Calculated properties

* TiS2 (P-3m1): PET-OMat-S (machine-learned potential) (remark: doubtful: it includes the strain energy of another functional's geometry) ΔHf -1.3 eV/atom; vs lab value: formation enthalpy -400.8 kJ/mol (298.15 K)
* alpha-SnSe (Pnma), 2D sheet, 2 ML: HSE06@PBE IP 4.6 eV; vs lab value: SnSe (orthorhombic (GeS-type, Pnma)): ionisation energy 4.92 eV ((100) face, XPS secondary cut-off)
* ordered Sc₀.₈₇₅Al₀.₁₂₅N (Cmmm), neutral vacancy on the scandium sublattice (site 1 of 3), pure-element reservoirs, 32-atom supercell: MACE-MPA-0 (machine-learned potential) formation energy E_f 8.4 eV
* VGe₃ (Pm-3n), silicon substitutional on germanium, 1/24 substitution: SevenNet-0 (machine-learned potential) energy of substitution -0.1 eV
* KSbS₂ (001) surface (C2/c), film 8.9 angstroms in thickness: HSE06@PBE IP 5.1 eV
* tetragonal SiS2 (I-42d), (110) surface, 9.5 Å film: PET-OMat-S (machine-learned potential) surface energy σ 0.6 J/m²
* Ni₃Te₂ (001) surface (P2₁/m), film 15.2 angstroms in thickness: WC vacuum work function 4.5 eV
* ordered Zr₀.₅Ti₀.₅Se₂ (P2/m), neutral zirconium interstitial, biaxially strained by +2.4% in the (100) plane, cell of 24 atoms: r²SCAN near-Fermi-level density of states (DOS, window half-width ≈ 0.4 eV) 0.429 states/eV per atom
* ordered Na₂Se₀.₅S₀.₅ (P4/mmm): MACE-MPA-0+D3(BJ) (machine-learned potential) mean atomic volume 24 Å³ per atom
* ordered HgSe₀.₅S₀.₅ (P-4m2), neutral antisite mercury on the selenium sublattice, pure-element reservoirs, 32-atom supercell: GGA-PBE (remark: doubtful: it includes the strain energy of another functional's geometry) formation energy E_f 1.4 eV
* MgCr2O4 (I41/amd), neutral Cr vacancy, 28-atom cell: GGA-PBEsol total spin magnetic moment of the cell 2.053 μ_B, largest atomic spin magnetic moment 2.651 μ_B
* Zr₂Ni (101) surface (I4/mcm), film 8.0 angstroms in thickness: GGA-PBEsol near-Fermi-level density of states (DOS, window half-width ≈ 0.2 eV) 1.214 states/eV per atom